Calculated properties

formula & symmetry & case & experiment & functional & remark & calculated Eg^dir [eV] \\
\hline
alpha-alane (AlH₃) & - & (11-20) slab, film 11.0 angstroms in thickness & bulk AlH3 (R-3c): optical gap 3.72 eV (powder, UV-vis diffuse reflectance absorption edge) & HSE06 hybrid DFT & - & 3.536 \\
YbH2 & Pnma & (110) surface, 4.4 Å film & - & HSE06 hybrid DFT & 4f levels left out & 3.830 \\
Bi3SbS2TeSe3 & Cm & sheet, 2 layers & - & PBEsol+D3 & - & 0.384 \\
MgZnO₂ & Cm, No. 8 & - & MgZnO2 (alloy, P63mc): band gap 4.5 eV (film) & PBE0@PBE & - & 4.442 \\
AgHF₂ (11-20) & R-3m, No. 166 & film 5.6 angstroms in thickness & - & HSE03 & - & 3.694 \\
Cd₅SeTe₄ (010) & R3m, No. 160 & film 9.3 angstroms in thickness & bulk Cd5SeTe4 (alloy, F-43m): band gap 1.43 eV (photoluminescence) & DFT (PBE) & - & 1.335 \\
Al3PAs2 & Cc & (010) surface, 17.9 Å film & - & HSE06@PBE & - & 2.075 \\
LiI (110) & Fm-3m, No. 225 & film 6.3 angstroms in thickness & bulk LiI (rock salt, Fm-3m): band gap 6.1 eV (mostly low-temperature values) & LAK & - & 3.719 \\
Cu2S & P43212 & (001) surface, 7.8 Å film & Cu2S (γ): smallest direct gap 1.7 eV (film, 300 K, transmission and reflection) & HSE06 hybrid DFT & - & 2.437 \\
TiRuTe & F-43m, No. 216 & - & - & r2SCAN meta-GGA & - & 1.644 \\
beta-Sn₃N₄ (0001) & P6₃/m, No. 176 & film 3.5 angstroms in thickness & bulk Sn3N4 (γ, spinel, Fd-3m): band gap 1.6 eV (direct, approximate) & HSEsol & - & 2.291 \\
orthorhombic Sb₂Se₃ & Pnma, No. 62 & 2D sheet, 1-layer slab & bulk Sb2Se3 (orthorhombic, Pnma): smallest direct gap 1.17 eV (298 K) & HSE06@PBE & - & 1.384 \\